DFT results

- CaF2-type cobalt disilicide: SevenNet-l3i5 (machine-learned potential) V/N 12.9 A^3/atom; vs observed: volume 12.87 Å³/atom (diffraction)
- Sn4PtS2Se8 (space group P3m1): rev-vdW-DF2 V/N 24.3 A^3/atom
- Sr2CuO3 (space group Immm), -0.75% uniaxial strain along [010]: GGA-PBE V/N 14.8 A^3/atom; vs observed: unstrained Sr2CuO3 (Immm): volume 14.54 Å³/atom (diffraction)
- PbSbAsO$_{6}$ (space group P$\bar{3}$1c), biaxial ε$_{∥}$ = +2.4%, (0001) plane: MACE-MPA-0 (machine-learned potential) V/N 14.7 A^3/atom
- In$_{3}$GaTe$_{2}$Se$_{2}$ (space group F222): WC V/N 27.4 A^3/atom
- WMo$_{3}$C$_{4}$ (space group P6$_{3}$/mmc), biaxial ε$_{∥}$ = +2.4%, (0001) plane: GGA-PBEsol V/N 10.7 A^3/atom
- WRe3 (space group P4/mmm): GGA-PBEsol V/N 14.9 A^3/atom
- SbZn$_{3}$ (space group Pm$\bar{3}$m): GGA-PBEsol V/N 17.9 A^3/atom
- Al$_{2}$NP (space group P3m1), biaxial ε$_{∥}$ = -4.5%, (0001) plane: optB88-vdW V/N 14.2 A^3/atom
- Ta4GeC3 (space group P-43m), +1% uniaxial strain along [001]: LDA V/N 15.6 A^3/atom
- TaNbVN3 (space group P-6m2), P-6m2 order with 0% unlike pairs: PET-MAD-S 1.6 (machine-learned potential) V/N 10.1 A^3/atom
- SrPbSn$_{2}$O$_{6}$ (space group I$\bar{4}$2m), uniaxial strain ∥ [110]: -1.5%: SevenNet-0 (machine-learned potential) V/N 13.8 A^3/atom
- Cu11Ni (space group P-6m2): GGA-PBEsol V/N 11.2 A^3/atom
- Sc2GaY2N5 (space group I4/mmm): PET-MAD-S 1.6 (machine-learned potential) V/N 12.6 A^3/atom
- sodium cobalt oxide (NaCoO$_{2}$) (space group Pmmn), uniaxial strain ∥ [001]: -1%: GGA-PBE V/N 10.6 A^3/atom
- CoMoSi$_{4}$ (space group Cmmm): r²SCAN (remark: doubtful) V/N 12.8 A^3/atom